Simulation summary

Task: estimate the HSE06 hybrid DFT result for CsAlSe3 (Cc) (+0.8% biaxial strain in the (001) plane).
Answer: theoretical Eg (direct) 2.928 eV

Q: What does HSE06 hybrid DFT give for rhombohedral KRhSe2 (R-3m)?
A: The volume per atom is 22.7 Å³ per atom.

Q: What does optB88-vdW give for triclinic LaPtO4 (P-1)?
A: The density of electronic states g(E) within roughly 0.2 eV on either side of the Fermi level is 0.597 states/eV per atom.

Q: What does GGA-PBEsol give for trigonal SrMn2Sb2 (P-3m1) (+1% biaxial strain parallel to (0001)) (remark: not the ground state)?
A: The magnetic moment is 1.36 μB/atom.

Task: estimate the MACE-MPA-0 (machine-learned potential) result for orthorhombic Ta2Pb (Cmcm).
Answer: B0 185 GPa

Q: What does MACE-MPA-0 (machine-learned potential) give for monoclinic scandium niobate (C2/m) (+1.6% biaxial strain parallel to (001))?
A: The strain energy Es is 6.618 meV/atom and the average in-plane stress (tensile positive) is 4.538 GPa.

Q: What does r2SCAN meta-GGA give for tetragonal ZnCo3Al2 (P4/mmm)?
A: The volume per atom is 11.3 Å³ per atom.

Task: estimate the HSE06 hybrid DFT result for tetragonal ordered Mg0.8Zn0.2O (I4/m) (+1% biaxial strain parallel to (100)).
Answer: theoretical Eg (direct) 5.578 eV

Task: estimate the AK13 result for tetragonal ordered Sc0.2Al0.8N (I-4m2) (-0.75% axial strain in the [100] direction).
Answer: theoretical bandgap energy 3.67 eV
In experiments on Sc0.2Al0.8N (alloy, P63mc), the band gap is 5.0 eV (film, absorption edge from spectroscopic ellipsometry).

Task: estimate the MACE-MPA-0 (machine-learned potential) result for CdAl4P4Se (R3m).
Answer: C44 27.76 GPa, νH 0.317, vL (polycrystal) 6.357 km/s, polycrystalline shear wave velocity 3.290 km/s and θD from elastic constants 390.6 K

Q: What does r2SCAN meta-GGA give for orthorhombic CaHN (Pnma) (remark: without LO-TO splitting)?
A: The highest optical phonon frequency at Γ is 3357 cm-1.

Task: estimate the r2SCAN meta-GGA result for tetragonal CoNi3 (I4/mmm).
Answer: lowest zone-center optical phonon frequency (negative if imaginary) 203.8 cm-1